Ag2CuSbTe4 [I-42m], (100) surface, 9.3 Å film
functional: SevenNet-l3i5 (machine-learned potential)
surface energy: 0.26 J/m2

GaO2PS2 [P1, no. 1]
functional: DFT-HSE06
lattice constant a: 5.155 Å
lattice constant b: 5.401 Å
lattice constant c: 5.462 Å

Al3Si2Y2 [C2/m, no. 12], (100) surface, t_film = 14.9 Å
functional: DFT-HSE06
density of states within about 0.2 eV of the Fermi level: 0.350 states/eV per atom

Mo3Ru5 [P-6m2, no. 187]
functional: PET-MAD-S 1.6 (machine-learned potential)
elastic constant C44: 52.94 GPa
Poisson's ratio (Hill average): 0.398
longitudinal speed of sound in a polycrystal: 5.037 km/s
transverse speed of sound in a polycrystal: 2.075 km/s
elastic Debye temperature: 287.9 K

B6Sr [Pm-3m, no. 221], (110) surface, t_film = 8.9 Å
functional: DFT-r2SCAN
work function: 4.91 eV
measured: B6Sr (Pm-3m): work function = 2.67 eV (thermionic emitter)

Cd4S5Zn [Imm2, no. 44]
functional: SG4
hole mass (harmonic mean over directions): 0.323 m_e

BiGa3Pt4Sr2 [C222, no. 21], zinc substituting for gallium (Zn_Ga) (4-fold site), site fraction 1/9
functional: PET-OMat-S (machine-learned potential)
substitution energy: 0.18 eV

AgInTe2 [Pmn21, no. 31]
functional: DFT-PBEsol
volume: 33.2 Å³/atom
measured: AgInTe2 (I-42d): volume = 33.02 Å³/atom (diffraction)

In2O7Si2 [C2/m, no. 12], arsenic substituting for oxygen (As_O) (site 3 of 3), site fraction 1/28
functional: DFT-r2SCAN
net spin moment of the cell: 1 μB
largest spin moment on one atom: 0.343 μB

HfNiGe2 [P4/nmm], (100) surface, 3.8 Å film
functional: DFT-HSE06
theoretical band gap: 0.00 eV

YbCuSb [P63mc], (11-20) surface, 6.7 Å film
functional: DFT-PBEsol
surface energy: 1.07 J/m2

YAuO2 [P63/mmc], (10-10) surface, 6.1 Å film
functional: DFT (LDA)
theoretical smallest direct gap: 2.892 eV

PdPt7 [Fm-3m, no. 225], silver substituting for platinum (Ag_Pt) (next to 12 Pt), site fraction 1/28
functional: DFT-r2SCAN
density of states within about 0.4 eV of the Fermi level: 1.461 states/eV per atom

AlB2-type ScZn2, neutral zinc on the scandium site (Zn_Sc), 36-atom host supercell
functional: DFT-r2SCAN
density of states within about 0.4 eV of the Fermi level: 0.561 states/eV per atom

In3Pt4Rh2Sn5 [Pm, no. 6]
functional: PET-OMat-S (machine-learned potential)
volume: 21.4 Å³/atom

Al2Au4Sr3 [C2/m, no. 12], (010) surface, t_film = 4.6 Å
functional: HISS
density of states within about 0.2 eV of the Fermi level: 0.485 states/eV per atom